Calculated properties

crystal	space group	method	result	experimental value
olivine-type Mg2SnSe4	-	Boltzmann equation in r2SCAN+rVV10	ratio of coherence conductivity κc to total lattice thermal conductivity κL at room temperature (BTE with the r2SCAN functional) 10.00 %; r2SCAN Boltzmann-transport lattice thermal conductivity anisotropy (highest/lowest direction) at room temperature 1.91; lattice thermal conductivity along the least conductive direction at room temperature (BTE, r2SCAN) 1.46 W m⁻¹ K⁻¹; mean relative phonon linewidth at room temperature (BTE, r2SCAN) 2.90 %; average lattice thermal conductivity at room temperature (r2SCAN+rVV10) 2.2 W m⁻¹ K⁻¹	-
LaTiSbO6	P312	Boltzmann equation in r2SCAN	ratio of coherence conductivity κc to total lattice thermal conductivity κL at room temperature (BTE with the r2SCAN functional) 4.90 %; r2SCAN Boltzmann-transport lattice thermal conductivity anisotropy (highest/lowest direction) at room temperature 1.24; lattice thermal conductivity along the least conductive direction at room temperature (BTE, r2SCAN) 4.28 W m⁻¹ K⁻¹; mean relative phonon linewidth at room temperature (r2SCAN) 2.0 %; isotropic average of the lattice thermal conductivity at room temperature at the r2SCAN level 4.96 W m⁻¹ K⁻¹	-
Ag2InGaO4	P-3m1	Boltzmann equation in r2SCAN	ratio of coherence conductivity κc to total lattice thermal conductivity κL at room temperature (BTE with the r2SCAN functional) 2.24 %; r2SCAN Boltzmann-transport lattice thermal conductivity anisotropy (highest/lowest direction) at room temperature 1.58; lattice thermal conductivity along the least conductive direction at room temperature (BTE, r2SCAN) 11.18 W m⁻¹ K⁻¹; mean relative phonon linewidth at room temperature (BTE, r2SCAN) 2.36 %; lattice thermal conductivity (κxx + κyy + κzz)/3 at room temperature (r2SCAN, BTE) 13.34 W m⁻¹ K⁻¹	-
CaGe2O5	Pbam	Boltzmann equation in r2SCAN	ratio of coherence conductivity κc to total lattice thermal conductivity κL at room temperature (BTE with the r2SCAN functional) 5.78 %; r2SCAN Boltzmann-transport lattice thermal conductivity anisotropy (highest/lowest direction) at room temperature 1.55; lattice thermal conductivity along the least conductive direction at room temperature (r2SCAN) 7.70 W m⁻¹ K⁻¹; mean relative phonon linewidth at room temperature (BTE, r2SCAN) 1.25 %; lattice thermal conductivity (κxx + κyy + κzz)/3 at room temperature (r2SCAN, BTE) 10.42 W m⁻¹ K⁻¹	-
BeGeP2	I-42d	Boltzmann equation in r2SCAN	ratio of coherence conductivity κc to total lattice thermal conductivity κL at room temperature (BTE with the r2SCAN functional) 0.34 %; r2SCAN Boltzmann-transport lattice thermal conductivity anisotropy (highest/lowest direction) at room temperature 1.05; lattice thermal conductivity along the least conductive direction at room temperature (BTE, r2SCAN) 66.40 W m⁻¹ K⁻¹; mean relative phonon linewidth at room temperature (BTE, r2SCAN) 0.21 %; isotropic average of the lattice thermal conductivity at room temperature at the r2SCAN level 67.6 W m⁻¹ K⁻¹	-
silver indium ditelluride	I-42d	Boltzmann equation in r2SCAN+rVV10	ratio of coherence conductivity κc to total lattice thermal conductivity κL at room temperature (BTE with the r2SCAN functional) 5.84 %; r2SCAN Boltzmann-transport lattice thermal conductivity anisotropy (highest/lowest direction) at room temperature 1.07; lattice thermal conductivity along the least conductive direction at room temperature (BTE, r2SCAN) 1.54 W m⁻¹ K⁻¹; mean relative phonon linewidth at room temperature (BTE, r2SCAN) 5.01 %; average lattice thermal conductivity at room temperature (r2SCAN+rVV10) 1.58 W m⁻¹ K⁻¹	thermal conductivity = 2.05 W/(m K) (polycrystal, 295 K, laser flash)
Ca3Ti2O7	Cmc2_1	Boltzmann equation in r2SCAN	ratio of coherence conductivity κc to total lattice thermal conductivity κL at room temperature (BTE with the r2SCAN functional) 33.07 %; r2SCAN anisotropy ratio (max/min) of the lattice thermal conductivity κL at room temperature 1.12; lattice thermal conductivity along the least conductive direction at room temperature (r2SCAN) 3.19 W m⁻¹ K⁻¹; mean relative phonon linewidth at room temperature (r2SCAN) 3.8 %; lattice thermal conductivity (κxx + κyy + κzz)/3 at room temperature (r2SCAN, BTE) 3.42 W m⁻¹ K⁻¹	-
beta-Al2TiO5	Cmcm	Boltzmann equation in r2SCAN	ratio of coherence conductivity κc to total lattice thermal conductivity κL at room temperature (BTE with the r2SCAN functional) 6.70 %; mean relative phonon linewidth at room temperature (r2SCAN) 2.4 %	-
Cu2SiSe2S	Cmc21	Boltzmann equation in r2SCAN	ratio of coherence conductivity κc to total lattice thermal conductivity κL at room temperature (BTE with the r2SCAN functional) 2.56 %; r2SCAN Boltzmann-transport lattice thermal conductivity anisotropy (highest/lowest direction) at room temperature 1.18; lattice thermal conductivity along the least conductive direction at room temperature (BTE, r2SCAN) 3.99 W m⁻¹ K⁻¹; mean relative phonon linewidth at room temperature (r2SCAN) 3.3 %; lattice thermal conductivity (κxx + κyy + κzz)/3 at room temperature (r2SCAN, BTE) 4.23 W m⁻¹ K⁻¹	-
K2ZnS2	Ibam	Boltzmann equation in r2SCAN	ratio of coherence conductivity κc to total lattice thermal conductivity κL at room temperature (BTE with the r2SCAN functional) 9.70 %; r2SCAN Boltzmann-transport lattice thermal conductivity anisotropy (highest/lowest direction) at room temperature 1.94; lattice thermal conductivity along the least conductive direction at room temperature (r2SCAN) 1.21 W m⁻¹ K⁻¹; mean relative phonon linewidth at room temperature (BTE, r2SCAN) 3.28 %; lattice thermal conductivity (κxx + κyy + κzz)/3 at room temperature (r2SCAN, BTE) 1.71 W m⁻¹ K⁻¹	-
Ba2Fe2OS2F2	I4/mmm	Boltzmann equation in r2SCAN	ratio of coherence conductivity κc to total lattice thermal conductivity κL at room temperature (BTE with the r2SCAN functional) 6.90 %; mean relative phonon linewidth at room temperature (BTE, r2SCAN) 3.61 %	-
PbLa3O6	R-3	Boltzmann equation in r2SCAN	ratio of coherence conductivity κc to total lattice thermal conductivity κL at room temperature (BTE with the r2SCAN functional) 17.75 %; r2SCAN Boltzmann-transport lattice thermal conductivity anisotropy (highest/lowest direction) at room temperature 1.04; lattice thermal conductivity along the least conductive direction at room temperature (r2SCAN) 2.36 W m⁻¹ K⁻¹; mean relative phonon linewidth at room temperature (BTE, r2SCAN) 3.73 %; lattice thermal conductivity (κxx + κyy + κzz)/3 at room temperature (r2SCAN, BTE) 2.38 W m⁻¹ K⁻¹	-
Zn3BeO4	I-42m	Boltzmann equation in r2SCAN	ratio of coherence conductivity κc to total lattice thermal conductivity κL at room temperature (BTE with the r2SCAN functional) 0.89 %; r2SCAN Boltzmann-transport lattice thermal conductivity anisotropy (highest/lowest direction) at room temperature 1.10; lattice thermal conductivity along the least conductive direction at room temperature (BTE, r2SCAN) 21.62 W m⁻¹ K⁻¹; mean relative phonon linewidth at room temperature (BTE, r2SCAN) 0.90 %; isotropic average of the lattice thermal conductivity at room temperature at the r2SCAN level 22.99 W m⁻¹ K⁻¹	-
SrNb8O14	Pbam	Boltzmann equation in r2SCAN	ratio of coherence conductivity κc to total lattice thermal conductivity κL at room temperature (BTE with the r2SCAN functional) 15.03 %; r2SCAN Boltzmann-transport lattice thermal conductivity anisotropy (highest/lowest direction) at room temperature 1.76; lattice thermal conductivity along the least conductive direction at room temperature (BTE, r2SCAN) 2.87 W m⁻¹ K⁻¹; mean relative phonon linewidth at room temperature (BTE, r2SCAN) 1.64 %; lattice thermal conductivity (κxx + κyy + κzz)/3 at room temperature (r2SCAN, BTE) 3.61 W m⁻¹ K⁻¹	-
T2-MgAl2C2	-	Boltzmann equation in r2SCAN+rVV10	ratio of coherence conductivity κc to total lattice thermal conductivity κL at room temperature (BTE with the r2SCAN functional) 1.98 %; r2SCAN Boltzmann-transport lattice thermal conductivity anisotropy (highest/lowest direction) at room temperature 1.50; lattice thermal conductivity along the least conductive direction at room temperature (BTE, r2SCAN) 15.09 W m⁻¹ K⁻¹; mean relative phonon linewidth at room temperature (BTE, r2SCAN) 1.42 %; average lattice thermal conductivity at room temperature (r2SCAN+rVV10) 20.16 W m⁻¹ K⁻¹	-
ZnGa2SnP4	I-42m	Boltzmann equation in r2SCAN	ratio of coherence conductivity κc to total lattice thermal conductivity κL at room temperature (BTE with the r2SCAN functional) 0.30 %; r2SCAN Boltzmann-transport lattice thermal conductivity anisotropy (highest/lowest direction) at room temperature 1.06; lattice thermal conductivity along the least conductive direction at room temperature (BTE, r2SCAN) 48.95 W m⁻¹ K⁻¹; mean relative phonon linewidth at room temperature (BTE, r2SCAN) 0.42 %; lattice thermal conductivity (κxx + κyy + κzz)/3 at room temperature (r2SCAN, BTE) 50.75 W m⁻¹ K⁻¹; isotropically averaged lattice contribution to the thermal conductivity for a crystallite size of 20 nm at room temperature (DFT, r2SCAN) 4.76 W m⁻¹ K⁻¹	-
Sr2MgUO6	P21/c	Boltzmann equation in r2SCAN	ratio of coherence conductivity κc to total lattice thermal conductivity κL at room temperature (BTE with the r2SCAN functional) 12.71 %; r2SCAN Boltzmann-transport lattice thermal conductivity anisotropy (highest/lowest direction) at room temperature 1.14; lattice thermal conductivity along the least conductive direction at room temperature (BTE, r2SCAN) 3.20 W m⁻¹ K⁻¹; mean relative phonon linewidth at room temperature (BTE, r2SCAN) 3.06 %; isotropic average of the lattice thermal conductivity at room temperature at the r2SCAN level 3.4 W m⁻¹ K⁻¹	-
BaMg2P2	P-3m1	Boltzmann equation in r2SCAN	ratio of coherence conductivity κc to total lattice thermal conductivity κL at room temperature (BTE with the r2SCAN functional) 1.00 %; r2SCAN Boltzmann-transport lattice thermal conductivity anisotropy (highest/lowest direction) at room temperature 1.37; lattice thermal conductivity along the least conductive direction at room temperature (BTE, r2SCAN) 5.19 W m⁻¹ K⁻¹; mean relative phonon linewidth at room temperature (BTE, r2SCAN) 1.20 %; lattice thermal conductivity (κxx + κyy + κzz)/3 at room temperature (r2SCAN, BTE) 6.47 W m⁻¹ K⁻¹	-
magnesium indium telluride	I-4	Boltzmann equation in r2SCAN	ratio of coherence conductivity κc to total lattice thermal conductivity κL at room temperature (BTE with the r2SCAN functional) 1.00 %; r2SCAN Boltzmann-transport lattice thermal conductivity anisotropy (highest/lowest direction) at room temperature 1.30; lattice thermal conductivity along the least conductive direction at room temperature (BTE, r2SCAN) 2.77 W m⁻¹ K⁻¹; mean relative phonon linewidth at room temperature (BTE, r2SCAN) 1.00 %; isotropic average of the lattice thermal conductivity at room temperature at the r2SCAN level 3.1 W m⁻¹ K⁻¹	-
strontium gallium tantalate	I4/m	Boltzmann equation in r2SCAN	ratio of coherence conductivity κc to total lattice thermal conductivity κL at room temperature (BTE with the r2SCAN functional) 12.06 %; r2SCAN Boltzmann-transport lattice thermal conductivity anisotropy (highest/lowest direction) at room temperature 1.23; lattice thermal conductivity along the least conductive direction at room temperature (r2SCAN) 4.20 W m⁻¹ K⁻¹; mean relative phonon linewidth at room temperature (BTE, r2SCAN) 3.02 %; lattice thermal conductivity (κxx + κyy + κzz)/3 at room temperature (r2SCAN, BTE) 4.52 W m⁻¹ K⁻¹	-
α-zinc pyrovanadate	-	Boltzmann equation in r2SCAN	ratio of coherence conductivity κc to total lattice thermal conductivity κL at room temperature (BTE with the r2SCAN functional) 23.43 %; r2SCAN Boltzmann-transport lattice thermal conductivity anisotropy (highest/lowest direction) at room temperature 1.34; lattice thermal conductivity along the least conductive direction at room temperature (BTE, r2SCAN) 2.06 W m⁻¹ K⁻¹; mean relative phonon linewidth at room temperature (BTE, r2SCAN) 4.23 %; isotropic average of the lattice thermal conductivity at room temperature at the r2SCAN level 2.4 W m⁻¹ K⁻¹	-
ScIn3S6	R3	Boltzmann equation in r2SCAN+rVV10	ratio of coherence conductivity κc to total lattice thermal conductivity κL at room temperature (BTE with the r2SCAN functional) 7.92 %; r2SCAN Boltzmann-transport lattice thermal conductivity anisotropy (highest/lowest direction) at room temperature 1.19; lattice thermal conductivity along the least conductive direction at room temperature (BTE, r2SCAN) 2.83 W m⁻¹ K⁻¹; mean relative phonon linewidth at room temperature (BTE, r2SCAN) 2.83 %; average lattice thermal conductivity at room temperature (r2SCAN+rVV10) 3 W m⁻¹ K⁻¹	-
aluminum orthovanadate	P-1	Boltzmann equation in r2SCAN	ratio of coherence conductivity κc to total lattice thermal conductivity κL at room temperature (BTE with the r2SCAN functional) 8.01 %; r2SCAN Boltzmann-transport lattice thermal conductivity anisotropy (highest/lowest direction) at room temperature 1.35; lattice thermal conductivity along the least conductive direction at room temperature (BTE, r2SCAN) 6.83 W m⁻¹ K⁻¹; mean relative phonon linewidth at room temperature (r2SCAN) 1.3 %; isotropic average of the lattice thermal conductivity at room temperature at the r2SCAN level 8.08 W m⁻¹ K⁻¹	-
CsAl(SeO4)2	P-3	Boltzmann equation in r2SCAN	ratio of coherence conductivity κc to total lattice thermal conductivity κL at room temperature (BTE with the r2SCAN functional) 11.00 %; r2SCAN Boltzmann-transport lattice thermal conductivity anisotropy (highest/lowest direction) at room temperature 2.84; lattice thermal conductivity along the least conductive direction at room temperature (BTE, r2SCAN) 0.95 W m⁻¹ K⁻¹; mean relative phonon linewidth at room temperature (BTE, r2SCAN) 2.90 %; lattice thermal conductivity (κxx + κyy + κzz)/3 at room temperature (r2SCAN, BTE) 2.12 W m⁻¹ K⁻¹	-